half-Heusler NiMnSb (#216)
functional: PET-OMat-S (machine-learned potential)
atomic volume: 17.2 Å^3/atom
experiment: volume 17.35 Å³/atom (diffraction)

Al6P5As (#8), same cell size and shape as Ga6P5As
functional: HSE06@PBE
calculated min. direct gap: 1.271 eV

Mg7SeTe6 (#166), -1.2% (0001) biaxial strain
functional: PBE
CBM effective mass: 0.22 m_e

spinel MnGa2O4
functional: LDA+U
remark: doubtful
m_h* (harmonic average over directions): 2.779 m_e

Cd2SeTe (#156)
functional: PBEsol
Hill-averaged shear modulus G_H: 14.06 GPa
Young's modulus E in the Hill approximation: 38.28 GPa
relative energy E_rel (reference: P-4m2 structure): 6.06 meV/atom

ZrNbO4 (#18)
functional: PBE
atomic volume: 12.4 Å^3/atom

Mg4Ta2Se9 (#165)
functional: MACE-MPA-0 (machine-learned potential)
K_0: 50 GPa

Sr3Ti2SnO9 (P4/mmm)
functional: PBE
ρ_calc: 5.370 g/cm³
avg. NN distance r_NN: 2.140 Å
unit-cell parameter a: 4.006 Å
length of lattice vector c: 11.97 Å
mean bond length between the Ti site and its 6 nearest neighbours: 1.984 Å

NbPt3SSe7 (#156)
functional: PBE
remark: doubtful: it includes the strain energy of another functional's geometry
ΔE_f: -0.48 eV/atom

TiTa2NbO8 (#65)
functional: r2SCAN
atomic volume: 11.5 Å^3/atom

ZrTiSe4 (P-3m1)
functional: PBE+D3(BJ)
ΔE_f: -1.22 eV/atom

La2NiAlO6 (#123)
functional: MACE-MPA-0 (machine-learned potential)
Hill-averaged shear modulus G_H: 101.8 GPa
Young's modulus E in the Hill approximation: 257.5 GPa
elastic tensor component C11: 310.0 GPa
elastic tensor component C12: 121.5 GPa
elastic tensor component C13: 128.0 GPa
elastic tensor component C33: 270.4 GPa

Sc3InAlN5 (#8), same cell size and shape as Sc3GaAlN5
functional: PBE
calculated bandgap energy: 0.88 eV

GeHfO4 (#11)
functional: PBE
CBM effective mass: 0.65 m_e

ZrHf2S4Se2 (#156), -0.5% (0001) biaxial strain
functional: r²SCAN+rVV10
CBM effective mass: 0.53 m_e

CdZn3O4 (#156), +4.5% [0001] uniaxial strain
functional: PBEsol
mean transverse strain ε_trans: -1.601 %

LiCaCu4 (#65), +1.5% (100) biaxial strain
functional: AM05
atomic volume: 15.5 Å^3/atom

SbVSe4 (P-6m2), no spin
functional: LDA
density of states within about 0.4 eV of the Fermi energy: 0.696 states/eV per atom
ΔE with respect to the FM-initialized state: 17.17 meV per V atom

rhodochrosite (MnCO3) (#167), spins antiparallel between neighbouring (0001) planes
functional: PBE
magnetic moment: 0.00 μB per atom

HgCd4S4Se (I-4m2)
functional: PET-OMAD-S (machine-learned potential)
lowest zone-centre optic mode frequency (negative when imaginary): 28.82 cm⁻¹

GaAl3N4 (P3m1), +1.6% uniaxial strain along [0001], other dimensions held
functional: PBEsol
lowest zone-centre optic mode frequency (negative when imaginary): 129.3 cm⁻¹
average electronic part of the relative permittivity: 4.887
direction-averaged n(0): 2.211
signed birefringence (n_ε − n_ω): 0.053

SnSi11 (#8)
functional: PBE
remark: doubtful
CBM effective mass: 0.27 m_e

Ge3SO6 (#63), 2 GPa
functional: rev-vdW-DF2
unit-cell parameter a: 9.763 Å
cell parameter along the b axis: 10.62 Å
length of lattice vector c: 5.466 Å
ρ_calc: 4.057 g/cm³
avg. NN distance r_NN: 1.759 Å
d_min(Ge–first shell): 1.988 Å

Mn2PCl (R-3m), at 4.5 GPa
functional: PBE
magnetic moment: 0.00 μB per atom

TiTaNbAl9 (#42)
functional: WC
remark: doubtful: it includes the strain energy of another functional's geometry
ΔE_f: -0.39 eV/atom

ScBiFe2O6 (R3), -4.5% biaxial strain in the (0001) plane
functional: LDA
remark: doubtful: the run may have ended in a false, metastable or unconverged electronic or spin state
length of lattice vector c: 14.16 Å
ρ_calc: 7.512 g/cm³
avg. NN distance r_NN: 1.939 Å
d_min(Bi–first shell): 2.286 Å
maximum distance from Bi to its first-shell neighbors: 2.390 Å
out-of-plane strain normal to (0001): 5.781 %

Li2BiNbO6 (#146)
functional: MACE-MPA-0 (machine-learned potential)
ΔE_f: -1.98 eV/atom

B20 PtAl (P213)
functional: PET-OMAD-S (machine-learned potential)
remark: without LO-TO splitting
highest phonon wavenumber at q = 0 (without LO–TO splitting): 334 cm⁻¹

fluorite-type PtAl2 (Fm-3m)
functional: PBE
ΔE_f: -0.90 eV/atom
experiment: formation enthalpy -252 kJ/mol (quoted from the de Boer and Pretorius compilations)

TaIr3 (#221), same cell size and shape as FeIr3
functional: optB88-vdW
K_0: 461 GPa

Nb2Mo2S5Se3 (#156)
functional: PBE+D3(BJ)
atomic volume: 18.9 Å^3/atom

HfZr4NbN6 (#8), -3% (001) biaxial strain
functional: optB86b-vdW
density of states within about 0.4 eV of the Fermi energy: 0.321 states/eV per atom